Calculated properties

crystal, symmetry, method, remark, result, expt.
KFeO, I4/mmm, DFT-r2SCAN, -, largest atom-resolved magnetic moment 2.58 μB; magnetization 0.00 T; energy of the lowest non-ferromagnetic order relative to the ferromagnetic state -59 meV per magnetic atom, -
Cr(OH)2, "C2/m, no. 12", DFT-r2SCAN, -, largest atom-resolved magnetic moment 3.06 μB; magnetization 0.00 T; energy of the lowest non-ferromagnetic order relative to the ferromagnetic state -33 meV per magnetic atom, -
NiMn2TeO6, "R3, no. 146", r2SCAN+U, -, largest atom-resolved magnetic moment 4.17 μB; magnetization 0.21 T; energy of the lowest non-ferromagnetic order relative to the ferromagnetic state -29 meV per magnetic atom, -
Mn3GaO6, "Ia-3, no. 206", r2SCAN+U, -, largest atom-resolved magnetic moment 3.33 μB; magnetization 0.00 T; energy of the lowest non-ferromagnetic order relative to the ferromagnetic state -15 meV per magnetic atom, -
Hf2Fe3Co3B4, "P6/mmm, no. 191", DFT-r2SCAN, -, largest atom-resolved magnetic moment 1.77 μB; magnetization 0.00 T; absolute value of the spin polarization at EF 0.0 %; energy of the lowest non-ferromagnetic order relative to the ferromagnetic state -15 meV per magnetic atom, -
Gd2PdPt3Ge4, "P-4m2, no. 115", DFT-r2SCAN, -, largest atom-resolved magnetic moment 7.11 μB; magnetization 0.00 T; absolute value of the spin polarization at EF 0.0 %; energy of the lowest non-ferromagnetic order relative to the ferromagnetic state -5 meV per magnetic atom, -
Ba2MnTcO6, "P63mc, no. 186", DFT-r2SCAN, -, largest atom-resolved magnetic moment 2.32 μB; magnetization 0.00 T, -
Rh2MnGe, "I4/mmm, no. 139", DFT-r2SCAN, the magnetic order is undecided, largest atom-resolved magnetic moment 3.90 μB; magnetization 1.05 T; absolute value of the spin polarization at EF 71 %; energy of the lowest non-ferromagnetic order relative to the ferromagnetic state 0.0 meV per magnetic atom, Rh2MnGe (Fm-3m): saturation moment per atom 1.155 μB (saturation magnetisation)
Na3GdCl6, "R-3, no. 148", DFT-PBE, -, largest atom-resolved magnetic moment 6.89 μB; magnetization 0.29 T; energy of the lowest non-ferromagnetic order relative to the ferromagnetic state 0.0 meV per magnetic atom, -
KYCo2O6, P4/mmm, DFT-r2SCAN, -, largest atom-resolved magnetic moment 1.85 μB; magnetization 0.53 T; absolute value of the spin polarization at EF 41 %; energy of the lowest non-ferromagnetic order relative to the ferromagnetic state 52 meV per magnetic atom, -
AgRuF6, "R-3, no. 148", r2SCAN+rVV10, -, largest atom-resolved magnetic moment 1.56 μB; magnetization 0.00 T; energy of the lowest non-ferromagnetic order relative to the ferromagnetic state -3 meV per magnetic atom, -
Cu2Mg3Ni2O8, "C2/m, no. 12", DFT-r2SCAN, -, largest atom-resolved magnetic moment 1.65 μB; magnetization 0.00 T; absolute value of the spin polarization at EF 0.0 %; energy of the lowest non-ferromagnetic order relative to the ferromagnetic state -16 meV per magnetic atom, -
KAcTc2O6, "P4/mmm, no. 123", r2SCAN+rVV10, -, largest atom-resolved magnetic moment 1.46 μB; energy of the lowest non-ferromagnetic order relative to the ferromagnetic state -409 meV per magnetic atom, -
Mn3GeH, "Pm-3m, no. 221", DFT-r2SCAN, -, largest atom-resolved magnetic moment 2.96 μB; magnetization 0.00 T; absolute value of the spin polarization at EF 0.0 %; energy of the lowest non-ferromagnetic order relative to the ferromagnetic state -71 meV per magnetic atom, -
Mg9Mn3N8, "R-3, no. 148", DFT-r2SCAN, -, largest atom-resolved magnetic moment 3.69 μB; magnetization 0.00 T; energy of the lowest non-ferromagnetic order relative to the ferromagnetic state -344 meV per magnetic atom, -
NbVBr2Cl2, P2/c, r2SCAN+U+rVV10, -, largest atom-resolved magnetic moment 2.42 μB; magnetization 0.00 T; energy of the lowest non-ferromagnetic order relative to the ferromagnetic state -216 meV per magnetic atom, -